Calculated properties

cubic RhFeBa2O6 (Fm-3m, No. 225)
functional: r2SCAN+U
remark: metallic, and in good metals electrons carry most of the heat
K/G: 1.83
longitudinal elastic wave velocity (vl): 6.42 km s⁻¹
transverse sound velocity: 3.61 km s⁻¹
Debye sound velocity vD: 4.02 km s⁻¹
Debye temperature: 510 K
theoretical minimum κL: 1.4 W/m-K

orthorhombic AlZnCa2 (Amm2, No. 38)
functional: r2SCAN
remark: metallic, and in good metals electrons carry most of the heat
K/G: 1.60
longitudinal elastic wave velocity (vl): 4.86 km s⁻¹
transverse sound velocity: 2.84 km s⁻¹
Debye sound velocity vD: 3.15 km s⁻¹
Debye temperature: 313 K
theoretical minimum κL: 0.66 W/m-K

tetragonal Ga4Ru5Mo (P4/mmm, No. 123)
functional: r2SCAN
remark: metallic, and in good metals electrons carry most of the heat
K/G: 2.49
longitudinal elastic wave velocity (vl): 5.85 km s⁻¹
transverse sound velocity: 2.99 km s⁻¹
Debye sound velocity vD: 3.35 km s⁻¹
Debye temperature: 417 K
theoretical minimum κL: 1.1 W/m-K

YO(OH) (P21/m)
functional: r2SCAN
K/G: 1.92
longitudinal elastic wave velocity (vl): 6.55 km s⁻¹
transverse sound velocity: 3.63 km s⁻¹
Debye sound velocity vD: 4.04 km s⁻¹
Debye temperature: 541 K
theoretical minimum κL: 1.5 W/m-K

double perovskite WCoCa2O6
functional: r2SCAN+U
K/G: 2.17
longitudinal elastic wave velocity (vl): 6.49 km s⁻¹
transverse sound velocity: 3.47 km s⁻¹
Debye sound velocity vD: 3.87 km s⁻¹
Debye temperature: 509 K
theoretical minimum κL: 1.5 W/m-K

tetragonal barium iron arsenide (I4/mmm, No. 139)
functional: r2SCAN
K/G: 1.66
longitudinal elastic wave velocity (vl): 4.20 km s⁻¹
transverse sound velocity: 2.42 km s⁻¹
Debye sound velocity vD: 2.69 km s⁻¹
Debye temperature: 288 K
theoretical minimum κL: 0.65 W/m-K
lab value: Debye temperature 297 K (in the antiferromagnetic phase, from the low-temperature heat capacity, on a single crystal)

monoclinic C4H21NO6 (P21/m, No. 11)
functional: r2SCAN+rVV10
K/G: 2.21
longitudinal elastic wave velocity (vl): 4.52 km s⁻¹
transverse sound velocity: 2.40 km s⁻¹
Debye sound velocity vD: 2.68 km s⁻¹
Debye temperature: 408 K
theoretical minimum κL: 1.3 W/m-K

orthorhombic ZnLa3O (Cmcm, No. 63)
functional: r2SCAN+rVV10
remark: metallic, and in good metals electrons carry most of the heat
K/G: 2.19
longitudinal elastic wave velocity (vl): 3.73 km s⁻¹
transverse sound velocity: 1.99 km s⁻¹
Debye sound velocity vD: 2.22 km s⁻¹
Debye temperature: 227 K
theoretical minimum κL: 0.51 W/m-K

orthorhombic PdZr3C (Cmcm, No. 63)
functional: r2SCAN
remark: metallic, and in good metals electrons carry most of the heat
K/G: 2.17
longitudinal elastic wave velocity (vl): 5.72 km s⁻¹
transverse sound velocity: 3.06 km s⁻¹
Debye sound velocity vD: 3.42 km s⁻¹
Debye temperature: 390 K
theoretical minimum κL: 0.97 W/m-K

VNi2Pd6 (C2/m)
functional: r2SCAN
remark: metallic, and in good metals electrons carry most of the heat
K/G: 2.56
longitudinal elastic wave velocity (vl): 5.00 km s⁻¹
transverse sound velocity: 2.54 km s⁻¹
Debye sound velocity vD: 2.84 km s⁻¹
Debye temperature: 353 K
theoretical minimum κL: 0.97 W/m-K

Ti5GaSi2 (I4/mcm)
functional: r2SCAN
remark: metallic, and in good metals electrons carry most of the heat
K/G: 1.56
longitudinal elastic wave velocity (vl): 7.08 km s⁻¹
transverse sound velocity: 4.16 km s⁻¹
Debye sound velocity vD: 4.61 km s⁻¹
Debye temperature: 548 K
theoretical minimum κL: 1.4 W/m-K

NbNi9Cu2 (P4/mmm)
functional: r2SCAN
remark: metallic, and in good metals electrons carry most of the heat
K/G: 2.40
longitudinal elastic wave velocity (vl): 5.96 km s⁻¹
transverse sound velocity: 3.09 km s⁻¹
Debye sound velocity vD: 3.46 km s⁻¹
Debye temperature: 460 K
theoretical minimum κL: 1.4 W/m-K